Simulation summary

We ran vdW-DF on Re3S4SeTe [Cm, #8] (remark: doubtful: it includes the strain energy of another functional's geometry) and found that its formation energy is -0.23 eV per atom.

When gamma-indium monoselenide [R3m, #160] (uniaxial strain ε = +1.5% along [1-100]) is calculated with PBEsol on HSE06 bands+SOC, the electron mobility at 300 K (mean over directions) is 1073 cm²/(V s), the electron mobility at 300 K (along the stress) is 903.6 cm²/(V s), the electron mobility at 300 K (across the stress, on average) is 1158 cm²/(V s), the hole mobility at 300 K (mean over directions) is 137.7 cm²/(V s), the hole mobility at 300 K (along the stress) is 48.45 cm²/(V s) and the hole mobility at 300 K (across the stress, on average) is 182.4 cm²/(V s). Measurements on InSe (R3m) find an electron mobility of 1390 cm²/(V s) (3.2e+14 carriers per cm³, in the basal plane, 295 K, Hall mobility, Hall effect). Measurements on unstrained InSe (phase not stated) find a hole mobility of 5 cm²/(V s).

When titanium(IV) sulfide [P4_2/mnm, #136] (6 GPa) is calculated with HISS (remark: doubtful), the computed band gap is 0.48 eV. Experiment gives TiS2 (P-3m1) at ambient pressure a band gap of 0.2 eV (approximate, degenerate semiconductor).

We ran DFT-PBEsol on K2NaTaO8 [I-42m] and found that its mean electron effective mass is 1.40 electron masses.

When SrLaGa4 [I-4m2, #119] is calculated with r2SCAN+D3(BJ), the density of states within about 0.2 eV of the Fermi level is 0.672 states/eV per atom.

We ran GLLB-SC on Sc3InN4 [Pm-3m, #221] (1.5 GPa) and found that its computed band gap is 1.79 eV.

We ran GFN1-xTB (tight binding) on SnGeSi6 [Pmm2, #25] (4 GPa) and found that its lowest optical phonon at the zone centre (negative if imaginary) is 18.29 cm⁻¹.

When HgTlAlSeTe3 [P1, #1] is calculated with hybrid DFT (HSE06) (remark: without LO-TO splitting), the highest zone-center phonon frequency is 344 cm⁻¹.